compound, space group, system, experiment, method, average volume per atom [Å^3/atom]
MoInO4, "Cmmm, no. 65", -, -, HSE06 hybrid DFT, 11.9
LuRu2GeSi, "Fmm2, no. 42", -, -, AM05, 16.5
Hf3Au2, "I4/mmm, no. 139", -, -, mBEEF, 19.3
VNi2Ag, "P4/mmm, no. 123", -, -, r2SCAN meta-GGA, 12.8
CaPtGeSi2, "I4mm, no. 107", -, -, DFT (PBEsol), 18.1
GeSi7, "P3m1, no. 156", -, -, PET-OMAD-S (machine-learned potential), 20.3
NbMo4Pt2Cu, "P-4m2, no. 115", -, -, r2SCAN meta-GGA, 15.4
germanium diselenide, "P63mc, no. 186", -, -, r2SCAN+rVV10, 22.9
KGe2H3O5, "P1, no. 1", -, -, AM05, 14.8
InGaN2, P3m1, -2% uniaxial strain along [0001], -, DFT (PBEsol), 13.2
LiGeP, "R3m, no. 160", -, -, PET-OMAD-S (machine-learned potential), 18.0
TiWPtAl3, Amm2, -2% uniaxial strain along [010], -, PET-MAD-S 1.6 (machine-learned potential), 15.0
YRh2NiB, "P4/mmm, no. 123", -2% uniaxial strain along [100], -, r2SCAN-L, 14.0
WReTe4, "R3m, no. 160", -, -, DFT-LDA, 24.6
theta-alumina, -, -, volume = 9.37 Å³/atom (diffraction), PET-OMat-S (machine-learned potential), 9.6
In3Al2AsSb4, "R3m, no. 160", at 1 GPa, -, DFT (PBEsol), 30.4
Rb2Cu2HfS4, "C222, no. 21", -, -, PET-MAD-S 1.6 (machine-learned potential), 24.2
LaAuSb, "P3m1, no. 156", -, "LaAuSb (P63/mmc): volume = 26.13 Å³/atom (295 K, diffraction)", DFT (PBEsol), 26.1
Y2AsN, "P4/mmm, no. 123", at 10 GPa, -, vdW-DF3-opt2, 18.1
Cs2AgAuTiS4, "C222, no. 21", at 2 GPa, -, HISS+SOC, 26.2
HfMoGa, "I4mm, no. 107", -, -, DFT (PBEsol), 16.8
Y2In2Se, C2/m, -, -, DFT (PBEsol), 24.8
1T-NbS2, P-3m1, -, -, BEEF-vdW, 21.0
FrRbSeS3, Cm, -, -, DFT (PBEsol), 30.5